First-principles data

orthorhombic TiPtSi(112) slab (Pnma) by r²SCAN -> specific surface energy 2.00 J m⁻²
zircon-type gadolinium orthovanadate by HSE06 (remark: without scattering by spins) -> lattice thermal conductivity κa at 300 K (Boltzmann transport, HSE06 hybrid functional) 7.07 W/(m·K), HSE06-BTE κl ∥ b at 300 K 7.07 W/(m·K), lattice thermal conductivity along the c axis at 300 K (BTE, HSE06) 8.94 W/(m·K), mean phonon thermal conductivity κph at 300 K for isotopically pure material (Boltzmann transport, HSE06) 7.73 W/(m·K), largest principal value of the lattice thermal conductivity tensor at 300 K (HSE06, phonon BTE) 8.94 W/(m·K) [experiment: thermal conductivity = 8.5 W/(m K) (in the basal plane, 295 K, quasi-one-dimensional flash method), thermal conductivity = 9.5 W/(m K) (single crystal, along c, undoped, approximate literature average)]
orthorhombic Zn4SeS3 (Pmm2), temperature: 300 by Boltzmann equation in r2SCAN+rVV10 -> direction-averaged lattice contribution to the thermal conductivity at 300 K from Boltzmann transport theory at the r2SCAN level 20.89 W/(m·K), lattice thermal conductivity along the least conductive direction at 300 K (BTE, r2SCAN) 20.25 W/(m·K), anisotropy factor κ_lat(max)/κ_lat(min) at T = 300 K from the BTE with the r2SCAN meta-GGA 1.07, average frequency-normalised phonon linewidth at 300 K (Boltzmann transport, r2SCAN) 1.40 %, r2SCAN BTE coherent share of κ_lat at 300 K 1.00 %
orthorhombic calcium indium oxide (Pnma), temperature: 300 by r²SCAN -> c-axis lattice thermal conductivity at 300 K from the Boltzmann transport equation with r2SCAN 2.44 W/(m·K)